Simulation summary

[optB86b-vdW] HgC4F6 (P-1): volume = 14.3 Å3/atom [lab value: volume = 13.73 Å³/atom (110 K, diffraction)]
[r2SCAN+rVV10, from the optical spectrum] Er₆Ga₂Al (No. 71): intraband plasma energy ħω_p = 1.43 eV
[r2SCAN+rVV10] Cs₂PtTe₂ (No. 71), (001) face: E_surf = 0.45 J/m2
[r²SCAN] Sm₂O₃ (No. 12): bulk modulus = 143 GPa [lab value: bulk modulus = 125 GPa (polycrystal, fit of published Young's and shear moduli to zero porosity and 0 degC)]
[r²SCAN] NaAg₄Ga₂ (No. 136), (310) face: E_surf = 0.75 J/m2
[r2SCAN+rVV10] Cu₂ZnSiSe₃S (No. 8): mass density = 5.08 g/cm^3, formation energy with respect to competing phases = 9 meV/atom, E_coh per atom = 3.76 eV per atom
[rev-vdW-DF2] TiSe₃ (No. 11): volume = 21.3 Å3/atom
[r²SCAN] FeAl₃ (No. 136), (101) face, no spin (remark: may be polar): E_surf = 2.04 J/m2
[r²SCAN] RhSn2 (I4/mcm): mass density = 9.54 g/cm^3, formation energy with respect to competing phases = 51 meV/atom, E_coh per atom = 4.31 eV per atom, total density of states (TDOS) at E_F = 0.39 per eV per atom [lab value: RhSn2 (CoGe2 type): density = 9.39 g/cm³ (low-temperature form)]
[Boltzmann equation in r2SCAN] Cs₂ZnI₄ (No. 62): average phonon broadening relative to mode frequency at 300 K from the BTE with the r2SCAN functional = 51.40 %
[r²SCAN] cubic CdO2 (Pa-3): lattice thermal conductivity along the most conductive direction at 300 K (BTE, r2SCAN) = 9.78 W/mK, increase in κ_L from natural abundance to isotopically pure at 300 K in r2SCAN = 1.8 %
[r²SCAN] MgZnS₂ (No. 31): bulk modulus = 68 GPa
[r²SCAN] PtSnS (No. 29): volume = 19.5 Å3/atom
[r²SCAN] SmAgIn₂ (No. 123): enthalpy of formation = -0.43 eV per atom
[PBEsol] La₂MgGeO₆ (No. 14): enthalpy of formation = -2.93 eV per atom
[r²SCAN] orthorhombic perovskite CaHfO₃: m*_DOS,e = 0.93 m0, hole density-of-states effective mass = 2.20 m0, closest approach in energy of the next band to the lowest conduction band in the vicinity of the CBM = 0.10 eV, m*_e along the lightest axis = 0.71 m0, electron effective mass in the heaviest direction = 1.31 m0, energy of the lowest opposite-spin conduction state above the conduction band minimum = 0.00 eV